{"formula": "K₂AgTaS₄", "sg": "Fddd", "case": "(010) face, 6.8 Å thick", "xc": "DFT (LDA)", "remark": "doubtful: it includes the strain energy of another functional's geometry", "surface energy [J/m2]": 0.21}
{"formula": "In₃AlGa₂Se₆", "case": "2D sheet", "xc": "SevenNet-0 (machine-learned potential)", "highest zone-centre vibration of the computed cell [cm⁻¹]": 317.2}
{"formula": "silver (Ag)", "case": "(112̄0) slab, film thickness ~7 Å", "xc": "DFT (PBEsol)", "remark": "doubtful: the k-mesh, or the interpolation on it, may be too coarse", "density of states within about 0.2 eV of the Fermi level [states/eV per atom]": 0.254}
{"formula": "Ti2CSi", "sg": "Pmn21", "case": "(100) surface, 4.5 Å film", "xc": "DFT (PBE)", "mean distance to the nearest neighbour [Å]": 2.142, "distance between the film's outermost nuclei [Å]": 3.215, "shortest distance between two atoms [Å]": 1.966}
{"formula": "Cu3In2AlO6", "sg": "C2/m", "case": "(100) surface, 5.1 Å film", "xc": "MACE-MPA-0+D3(BJ) (machine-learned potential)", "surface energy [J/m2]": 1.61}
{"formula": "Sr₂HfZrO₆", "sg": "I4/m", "xc": "revPBE", "volume [Å³/atom]": 14.4}
{"formula": "Pt₃SiGe", "sg": "Cmcm", "xc": "DFT (PBEsol)", "density of states within about 0.4 eV of the Fermi level [states/eV per atom]": 0.388}
{"formula": "silver indium selenide (AgInSe₂)", "sg": "P4/nmm", "case": "(100) face, 7.8 Å thick", "xc": "DFT (PBEsol)", "surface energy [J/m2]": 0.40}
{"formula": "ScNbInC", "sg": "P-6m2", "case": "neutral In vacancy (next to 6 In and 6 Sc), 32-atom cell", "xc": "DFT (PBEsol)", "mean outward shift of the defect site's first shell of neighbours [Å]": 0.007, "largest shift of a host atom [Å]": 0.035}
{"formula": "CrVP₂", "sg": "Imm2", "case": "(010) face, 4.7 Å thick", "xc": "DFT (LDA)", "remark": "doubtful", "surface energy [J/m2]": 3.18}
{"formula": "3C-silicon carbide", "case": "(110) face, H-terminated 4.6 Å slab", "measured": "bulk SiC (cubic, F-43m): smallest direct gap 6.0 eV (300 K)", "xc": "DFT (r2SCAN)", "calculated smallest direct gap [eV]": 3.307}
{"formula": "CdSnF₆", "sg": "R3̄", "case": "with +3% equibiaxial strain applied parallel to (0001)", "xc": "hybrid DFT (HSE06)", "calculated widest gap near the Fermi level [eV]": 5.949, "calculated gap between filled and empty levels [eV]": 5.949}
{"formula": "Si₂CGe", "sg": "P3m1", "case": "(112̄0) face, 3.4 Å thick", "xc": "PET-OMAD-S (machine-learned potential)", "surface energy [J/m2]": 0.62}
{"formula": "C49 hafnium disilicide", "case": "(001) face, 3.6 Å thick", "xc": "DFT (PBEsol)", "surface energy [J/m2]": 1.84}
{"formula": "TaVC2", "sg": "R-3m", "xc": "DFT (PBE)", "density of states within about 0.2 eV of the Fermi level [states/eV per atom]": 0.397, "mean Fermi velocity [10⁵ m/s]": 5.015}
{"formula": "RbFeCl₃", "sg": "P6₃/mmc", "xc": "DFT (r2SCAN)", "volume [Å³/atom]": 25.8}
{"formula": "Fe₃Co₂", "sg": "R3̄m", "case": "(0001) face, 12.3 Å thick", "xc": "EAM (force field)", "surface energy [J/m2]": 2.17}
{"formula": "CsTlCl3", "sg": "Fm-3m", "xc": "DFT (PBEsol)", "volume [Å³/atom]": 33.6}
{"formula": "TiSnS4", "sg": "Imma", "case": "Sb substituting for Sn, 1 in 6", "xc": "DFT (PBE)", "calculated gap between filled and empty levels [eV]": 0.000}
{"formula": "SnCuO₂", "sg": "P4mm", "xc": "PBE+D3(BJ)", "remark": "doubtful", "lattice constant c [Å]": 4.014}
{"formula": "InGaS₃", "sg": "R3c", "case": "Ga_In× defect, supercell size: 40 atoms", "measured": "undoped InGaS3 (P61): band gap 2.73 eV (imaging spectroscopic ellipsometry)", "xc": "DFT (PBEsol)", "calculated widest gap near the Fermi level [eV]": 0.292, "calculated gap between filled and empty levels [eV]": 0.292}
{"formula": "ScTaC2", "sg": "R-3m", "xc": "PET-MAD-S 1.6 (machine-learned potential)", "volume [Å³/atom]": 11.8}
{"formula": "WSSe", "sg": "R3m", "case": "sheet, 3 layers", "xc": "DFT (LDA)", "remark": "doubtful", "ionization energy [eV]": 5.84}
{"formula": "GeSSe", "sg": "Pc", "xc": "DFT (PBEsol)", "remark": "doubtful: it includes the strain energy of another functional's geometry", "formation energy [eV/atom]": -0.26}